DFT results

RbNa2CeF6 (R3) / DFT-HSE06 / computed smallest direct gap: 4.37 eV
RaWN3 (C2/m) / DFT-HSE06 / computed smallest direct gap: 2.16 eV / computed energy gap including spin-orbit interaction: 2.05 eV / computed lowest direct bandgap including spin-orbit interaction: 2.14 eV
Rb6RaI8 (Fm-3m) / r²SCAN+rVV10 / computed smallest direct gap: 4.50 eV / computed energy gap including spin-orbit interaction: 4.18 eV
Ca2LuRuO6 (P21/c) / DFT-HSE06 / computed smallest direct gap: 2.62 eV
PbBiO2Br (Cmcm) / DFT-HSE06 / computed smallest direct gap: 3.15 eV / computed energy gap including spin-orbit interaction: 2.68 eV / computed lowest direct bandgap including spin-orbit interaction: 2.98 eV [measured: PbBiO2Br (alloy, I4/mmm): band gap 2.47 eV (optical absorption edge), band gap 2.64 eV (optical absorption)]
K2BaCr2O8 (R-3m) / GW (G₀W₀@r²SCAN) / computed smallest direct gap: 5.78 eV / quasiparticle residue at the top of the valence band: 0.75 / renormalisation factor Z at the conduction-band minimum: 0.76 / computed energy gap including spin-orbit interaction: 5.58 eV / computed lowest direct bandgap including spin-orbit interaction: 5.77 eV
Cs2Ce2US6 (C2/m) / DFT-HSE06 / computed smallest direct gap: 2.67 eV
CaCd2P2 (P-3m1) / DFT-HSE06 / computed smallest direct gap: 1.60 eV / computed energy gap including spin-orbit interaction: 1.58 eV [measured: band gap 1.58 eV (powder, photoluminescence)]